formula  symmetry  method  result  expt.
Na2La2BiCl5  I4/mmm  r2SCAN+D3(BJ)  m<sub>e</sub>* 0.19 m0  -
fergusonite LaNbO4  C2/c  PET-MAD-S 1.6+D3(BJ) (machine-learned potential)  mean atomic volume 14 Å³/atom  volume 13.85 Å³/atom (diffraction)